## tetragonal intermetallic TiWPtCu (space group No. 99)
PET-OMAD-S (machine-learned potential) results
remark: doubtful: the cell is unstable against strain in DFT
C44: 105.2 GPa
VRH Poisson's ratio: 0.375

## TiTaW2 (space group P4/mmm)
DFT-PBEsol results
θD from the mean sound velocity: 274.7 K

## antifluorite Rb2Se (space group No. 225), (001) biaxial strain, ε = +2.4%
DFT-r2SCAN results
theoretical band gap: 2.1 eV

## layered LiRhO2
DFT-PBEsol results
VRH shear modulus G: 51.55 GPa
modulus of elasticity (Hill average): 136.8 GPa
C11: 261.3 GPa
C12: 122.6 GPa
C13: 76.71 GPa
C33: 163.7 GPa

## tetragonal intermetallic NiIr3 (space group No. 123)
DFT-PBE results
DOS near EF (about ±0.2 eV): 1.084 states/eV per atom
avg. Fermi velocity vF: 4.161 10⁵ m/s

## CsInSe2 (space group I4/mcm)
DFT (LDA) results
volume: 30 Å³/atom

## altaite (PbTe)
HSEsol results
theoretical band gap: 1.1 eV
lab value: band gap 0.31 eV (direct)

## tetragonal ordered Cd0.5Zn0.5S (space group No. 115), lattice parameters set to CdZnSe2 values
DFT-PBEsol results
me*: 0.11 m0

## trigonal ordered Ga0.5Al0.5As (space group No. 156)
DFT-PBEsol results
theoretical band gap: 0.7 eV

## hexagonal La2O2S (space group P-3m1), +1.6% biaxial strain in the (0001) plane
HSE06@PBE results
theoretical band gap: 4.5 eV

## trigonal GaB2P3 (space group No. 156)
DFT (LDA) results
heat of formation: -0.2 eV atom⁻¹

## B2 RuGa
vdW-DF-cx results
remark: without LO-TO splitting
ω_max(Γ): 222 cm-1

## NaH (space group Fm-3m)
DFT-PBEsol results
remark: without LO-TO splitting
ω_max(Γ): 528 cm-1
lab value: highest zone-centre phonon 500.3 cm⁻¹ (powder, zone-centre TO phonon)

## cubic magnesium silicide (Mg2Si) (space group No. 225)
DFT-PBE results
volume: 21 Å³/atom
lab value: volume 21.34 Å³/atom (diffraction)

## tetragonal BPS4 (space group No. 82)
MACE-MPA-0 (machine-learned potential) results
lowest q = 0 optical phonon frequency ν_opt (minus sign if imaginary): 114.7 cm-1

## ThCr2Si2-type LaCo2Si2 (space group I4/mmm)
DFT-PBEsol results
DOS near EF (about ±0.2 eV): 0.779 states/eV per atom
VRH shear modulus G: 79.30 GPa
modulus of elasticity (Hill average): 198.2 GPa
C11: 239.7 GPa
C12: 84.25 GPa
C13: 100.8 GPa